Computed values

[revPBE] WSSe, neutral S-on-W antisite in a sheet, 36-atom cell (remark: doubtful): WF = 4.93 eV
[PBE+D3(BJ)] GaS, Pb substitutional on Ga in a sheet, on 1 of 18 sublattice sites (remark: doubtful): WF = 4.55 eV
[PBE+D3(BJ)] VSe2 (space group P-3m1), sheet, 3 layers (remark: not the ground state): WF = 5.02 eV [expt.: VSe2 (P-3m1): work function = 5 eV (film, 1 layer, 300 K, synchrotron photoemission)]
[DFT (PBEsol)] Ag(11-20) slab (space group R-3m, no. 166), 5.7 Å thick layer: WF = 4.25 eV [expt.: Ag (Fm-3m): work function = 4.64 eV]